Simulation summary

Q: What does r2SCAN+U give for CeCoF6 (space group R-3)?
A: The computed bandgap energy is 1.10 eV.

Task: estimate the G0W0 with spin-orbit coupling result for Tl₂TeBr₆ (space group Fm-3m).
Answer: computed bandgap energy 2.91 eV
Measurements on Tl2TeBr6 (P4/mnc) find an optical gap of 2.06 eV (optical).

Q: What does r2SCAN give for Cu₅AuSi (space group R-3m)?
A: The computed bandgap energy is 0.00 eV.

Q: What does r2SCAN give for Ag₂TaNbS₄ (space group P-6m2)?
A: The computed bandgap energy is 0.00 eV.